Calculated properties

With r²SCAN, we obtain for MgCdAl2In2S8 (Imm2) a formation energy of -1.08 eV/atom.
Calculations on orthorhombic Ga3AsSb2 (Imm2) with PBE yield a formation energy of -0.22 eV/atom.
With PBE, we obtain for cubic Mg3As2P4 (P-43m) a formation energy of -0.13 eV/atom.
With PET-OMAD-S (machine-learned potential), we obtain for orthorhombic IrTiSi2 (Pmc2_1) a formation energy of -0.57 eV/atom.
Calculations on sodalite-type Al6Ca4O13 with PBEsol yield a formation energy of -3.07 eV/atom.
With r²SCAN, we obtain for tetragonal Nb2Al2SrBa3O12 (I4mm) a formation energy of -3.18 eV/atom.
With PBE, we obtain for L12 AgAu3 (Pm-3m) a formation energy of -0.05 eV/atom.
With MACE-MPA-0 (machine-learned potential), we obtain for monoclinic In3PAsSb (Cm) a formation energy of -0.19 eV/atom.
With PET-MAD-S 1.6 (machine-learned potential), we obtain for monoclinic Sn3GeAsS2Cl (Pm) (remark: doubtful: it includes the strain energy of another functional's geometry) a formation energy of -0.38 eV/atom.
Calculations on alpha-TiNI (Pmmn) with LDA (remark: doubtful: it includes the strain energy of another functional's geometry) yield a formation energy of -1.57 eV/atom.
With MACE-MPA-0 (machine-learned potential), we obtain for monoclinic InCu2ScO4 (C2/m) a formation energy of -1.87 eV/atom.
With PBEsol, we obtain for orthorhombic GeSe2 (Fdd2) (remark: doubtful: it includes the strain energy of another functional's geometry) a formation energy of -0.21 eV/atom. In experiments on GeSe2 (P21/c), the formation enthalpy is -102 kJ/mol (by combustion calorimetry in fluorine).
With WC, we obtain for monoclinic Ga2In4As2PSb3 (C2) (remark: doubtful: it includes the strain energy of another functional's geometry) a formation energy of -0.14 eV/atom.
With r²SCAN+rVV10, we obtain for cubic CaY2Se4 (Fd-3m) (remark: doubtful: it includes the strain energy of another functional's geometry) a formation energy of -2.18 eV/atom.
Calculations on Sr2HfRuO6 (I4/m) with PBE yield a formation energy of -2.55 eV/atom.
Calculations on rhombohedral Mn2TiB6 (R-3m) with MACE-MPA-0 (machine-learned potential) yield a formation energy of -0.53 eV/atom.